| crystal | space group | case | method | remark | result | experimental value |
|---|---|---|---|---|---|---|
| MgBi2O6 | C2/m | - | PBEsol+U | - | volume 14 Å³/atom | - |
| Nb2CoIrNi8 | P-4m2, no. 115 | +1.6% [100] uniaxial strain | optPBE-vdW | - | magnetic moment 0.2 μB/atom | - |
| perovskite potassium metatantalate | - | [110], [001] shear strain component = +0.75% | LDA | - | calculated smallest direct gap 2.675 eV | unstrained KTaO3 (Pm-3m): smallest direct gap 4.35 eV (single crystal, spectroscopic ellipsometry) |
| TiCo7 | Fm-3m, no. 225 | - | LDA | - | magnetic moment 1.0 μB/atom | - |
| TiNb2NiCu6 | P4mm, no. 99 | - | SCAN | doubtful: it includes the strain energy of another functional's geometry | formation energy 0.0 eV/atom | - |
| CuB2GeO6 | R-3, no. 148 | lattice fixed to that of CdB2GeO6 | HSE06 | - | magnetic moment 0.1 μB/atom | - |
| SrFeBi2O6 | R3 | +3% uniaxial strain along [0001], other dimensions held | r2SCAN | - | magnetic moment 0.4 μB/atom | - |
| ZnSnCl6 | P312, no. 149 | - | WC | - | formation energy -1.0 eV/atom | - |
| RbHgBr3 | Pm-3m, no. 221 | - | PET-OMAD-S (machine-learned potential) | - | shear modulus (Hill average) 9.05 GPa; Young's modulus (Hill average) 24.45 GPa; elastic constant C11 44.61 GPa; elastic constant C12 18.73 GPa; elastic constant C44 7.09 GPa; Poisson's ratio (Hill average) 0.351 | - |
| NbAsO5 | P4/nmm | - | r2SCAN | - | formation energy -2.1 eV/atom | - |
| Rb3SbTe4 | I-43m | - | MACE-MPA-0 (machine-learned potential) | - | longitudinal speed of sound in a polycrystal 1.827 km/s; transverse speed of sound in a polycrystal 0.859 km/s; elastic Debye temperature 80.68 K | - |
| ZrNbO4 | R-3m, no. 166 | - | r2SCAN | - | formation energy -3.1 eV/atom | - |
| carbon diselenide | Pbcn, no. 60 | - | vdW-DF2 | doubtful | electron effective mass 1.43 m_e | - |
| Ir3Co | I4/mmm, no. 139 | -1% [001] uniaxial strain | LDA | doubtful | energy relative to the unstrained cell 1.927 meV/atom; uniaxial stress, positive in tension -4.776 GPa | - |
| MnCoC2 | Pm, no. 6 | - | r2SCAN | - | volume 8 Å³/atom | - |
| PtCu6 | R-3, no. 148 | - | rMS-RPBEl | - | formation energy -0.1 eV/atom | - |
| cobalt monoboride | Pnma, no. 62 | - | PBEsol+DMFT | - | largest lasting moment of a d shell in the paramagnet 0.073 μB; largest instantaneous moment of a d shell 1.405 μB; mass enhancement of the quasiparticles 1.287 | - |
| Zn7S5SeTe | R3m, no. 160 | +1.5% uniaxial deformation along [0001], cell otherwise fixed | r2SCAN | - | calculated smallest direct gap 0.580 eV | - |
| InY2Al4N7 | R3m | - | r2SCAN-L | - | hole mass (harmonic mean over directions) 0.736 m_e | - |
| WMn2AlB4 | Pmmm, no. 47 | - | PBEsol | - | volume 9 Å³/atom | - |
| C10H8BrN3O2 | P21/m, no. 11 | (001) plane strained biaxially by +2%, remaining dimensions unchanged | r2SCAN+D3(BJ) | doubtful: the k-points may have missed a band edge, or a crossing of bands | hole mass (harmonic mean over directions) 5.312 m_e | - |
| Rb2AgRuF6 | Fm-3m, no. 225 | lattice fixed to that of Rb2KRuF6 | r2SCAN | - | spin polarisation near the Fermi level -100 %; largest spin moment on one atom 0.836 μB | - |
| C4MnNSe5 | C2/c, no. 15 | - | r2SCAN+D3(BJ) | - | hole mass (harmonic mean over directions) 2.345 m_e | - |
| Na2LiAg3C6 | R32, no. 155 | - | HSE06 | - | refractive index at 193 nm 1.739; extinction coefficient at 193 nm 0.797 | - |